HSE06 run on α-Bi2O3 [P21/c], -1% uniaxial strain along [100] finished: calculated smallest direct gap = 3.549 eV [measured: unstrained Bi2O3 (β, tetragonal, P-421c): band gap = 2.58 eV]
LDA run on Zr5Ru4Co [P4/mmm], at 9 GPa (remark: doubtful) finished: density of states within about 0.2 eV of the Fermi energy = 0.468 states/eV per atom
HSE06 run on MgBe3Se4 [P-43m], +3% biaxial strain in the (001) plane, other dimensions held finished: effective mass of electrons = 0.42 m_0
HSE06 run on Cs2NaLi2Br5 [P-1] (remark: doubtful: it includes the strain energy of another functional's geometry) finished: relative energy vs. C2/m ordering = 30.00 meV/atom
GFN1-xTB (tight binding) run on Pb5Sn2Se7 [Immm], Immm order with 43% unlike pairs finished: V/N = 24.9 Å³ per atom
PBE0 run on anatase TiO2 [I4_1/amd], -3% biaxial strain in the (001) plane finished: calculated bandgap = 4.83 eV [measured: unstrained TiO2 (anatase, I41/amd): band gap = 3.3 eV (powder, UV-vis diffuse reflectance)]
MACE-MPA-0 (machine-learned potential) run on InGaBi2 [Ama2] finished: V/N = 35.7 Å³ per atom
GGA-PBEsol run on InBr3, 2D form finished: IP = 7.28 eV
HSE06 run on Ag12In3Sn [P4/mmm] finished: V/N = 18.8 Å³ per atom
MS-B86bl run on Sc4RuCo [I422] finished: density of states within about 0.2 eV of the Fermi energy = 0.965 states/eV per atom
rVV10 run on C8H4As2 [P21/c], at 4 GPa (remark: doubtful: the cell isn't fully relaxed) finished: V/N = 11.7 Å³ per atom
HSE06 run on GaBN2 [P-4m2], +2% uniaxial strain along [110], other dimensions held finished: mean nearest-neighbour distance = 1.715 Å, minimum first-shell distance around N = 1.653 Å, longest N–X distance (X = first-shell neighbor) = 1.653 Å